First-principles data

At the HSE06 level, zinc blende SiGe shows a calculated VBM–CBM gap of 1.19 eV. In experiments on Si0.5Ge0.5 (alloy, amorphous), the optical gap is 1.43 eV (film, hydrogenated a-Si,Ge:H, about 50 at.% Ge, magnetron sputtered, Tauc plot). According to HSE06, Al4PAs3 (space group Pmm2) has a calculated VBM–CBM gap of 2.02 eV. At the r²SCAN+rVV10 level, ZnMgO2 (space group Pmn21) shows a calculated VBM–CBM gap of 2.34 eV. Measurements on Mg0.5Zn0.5O (alloy) find a band gap of 4.5 eV (film, metastable solid solution). At the PBE level, NbTaN2 (space group P-6m2) ((11-20) biaxial strain, ε = +2%) shows a calculated VBM–CBM gap of 0.00 eV. According to HSE06@PBE, AgLiCl2 (space group R-3m) (uniaxial strain ∥ [1-100]: -0.8%) has a calculated VBM–CBM gap of 4.14 eV. According to GW (G0W0 from PBEsol), TiMg2GeO6 (space group R3) has a calculated VBM–CBM gap of 5.58 eV. According to PBE0@PBE, trigonal Ge2Sb2Te5 (uniaxial strain ∥ [1-100]: +2%) has a calculated VBM–CBM gap of 0.90 eV. Experiment gives unstrained Ge2Sb2Te5 (hexagonal, P-3m1) an optical gap of 0.5 eV. At the HSE06 level, LaCuOTe (space group P4/nmm) shows a calculated VBM–CBM gap of 2.26 eV. In the lab, it shows a band gap of 2.29 eV (powder, 293 K, diffuse reflectance).